Within DFT (LDA), RbCdP (P6_3/mmc, #194) is found to have a calculated smallest direct gap of 0.281 eV.

NbRhGe (F-43m) (+1.5% uniaxial strain along [110], other dimensions held) was studied in revM11, where its calculated smallest direct gap equals 6.308 eV.

Within DFT-HSE06, Be4CdTe5 (I-4m2, #119) (-0.8% uniaxial strain along [001]) is found to have a calculated smallest direct gap of 2.442 eV, an energy relative to the unstrained cell of 0.344 meV/atom and a uniaxial stress, positive in tension of -0.556 GPa.

Within DFT-HSE06, Mg3Te2S (Cc, #9) (+0.75% biaxial strain in the (001) plane) is found to have a calculated smallest direct gap of 3.080 eV.

When Ag2O (Pn-3m) is measured, the band gap is 1.2 eV. Within PBEsol0, silver oxide (Fm-3m, #225) (remark: doubtful: the run may have ended in a false, metastable or unconverged electronic or spin state) is found to have a calculated smallest direct gap of 0.620 eV.

Na2Mg2Si2O7 (P-31m, #162) was studied in PBE0, where its calculated smallest direct gap equals 6.611 eV.

Experiment gives MgO2 (Pa-3) an optical gap of 4.41 eV (nanostructure, UV-Vis absorption). Within MS-PBEl, MgO2 (Pa-3) (-0.5% biaxial strain in the (001) plane) is found to have a calculated smallest direct gap of 4.597 eV.

Rb2Mg2PSb (P4mm, #99) was studied in evGW0@r2SCAN, where its calculated smallest direct gap equals 2.224 eV.